Calculated properties

rhombohedral InBP$_{2}$ (space group R3m), at 3 GPa / GGA-PBEsol / volume per atom: 17.2 Å3/atom
tetragonal ordered Mo$_{0.5}$W$_{0.5}$O$_{3}$ (space group P4mm) / GGA-PBE / volume per atom: 14.4 Å3/atom
orthorhombic MgSiO$_{3}$ perovskite / LDA / volume per atom: 8.0 Å3/atom [experimental value: volume 8.13 Å³/atom (diffraction)]
Sr2BiTaO6 (space group P4/mmm) / GGA-PBEsol / volume per atom: 15.1 Å3/atom
Hf3ZrO8 (space group P-4m2), +1.2% biaxial strain in the (001) plane / LDA / volume per atom: 10.8 Å3/atom
wurtzite ZnTe (space group P6$_{3}$mc) / PBE+SOC / volume per atom: 29.4 Å3/atom [experimental value: volume 27.59 Å³/atom (diffraction)]
hexagonal TeSe (space group P6$_{3}$mc) / revPBE+D3(BJ) (remark: doubtful: it relaxed to a cell whose proportions differ from the given one's by over 8%) / volume per atom: 40.5 Å3/atom
NiRu3Si8 (space group Pm-3m) / PET-OMat-S (machine-learned potential) / volume per atom: 14.8 Å3/atom
orthorhombic ordered W$_{0.5}$Mo$_{0.5}$ (space group Cmme), +1.5% biaxial strain in the (001) plane / EAM (force field) / volume per atom: 16.1 Å3/atom
Ge3Si3N8 (space group R-3m) / GGA-PBEsol / volume per atom: 9.1 Å3/atom
tetragonal In$_{4}$P$_{2}$AsSb (space group I$\bar{4}$2m) / PET-OMat-S (machine-learned potential) / volume per atom: 29.6 Å3/atom
monoclinic ordered GaAs$_{0.625}$Sb$_{0.375}$ (space group Cm), +1.5% uniaxial strain along [001] / PET-OMAD-S (machine-learned potential) / volume per atom: 25.0 Å3/atom
tetragonal BaCaHf$_{2}$O$_{6}$ (space group P4/mmm) / GGA-PBE / volume per atom: 14.4 Å3/atom
rhombohedral Ta$_{4}$CN$_{3}$ (space group R$\bar{3}$m), at 2.5 GPa / CHGNet 0.3.0 (machine-learned potential) / volume per atom: 10.9 Å3/atom
trigonal Bi$_{3}$Te$_{2}$Se (space group P3m1), -1.6% biaxial strain in the (0001) plane / PET-MAD-S 1.6+D3(BJ) (machine-learned potential) / volume per atom: 32.8 Å3/atom
cubic Li$_{2}$BiNbO$_{6}$ (space group Fm$\bar{3}$m) / revTPSS / volume per atom: 13.4 Å3/atom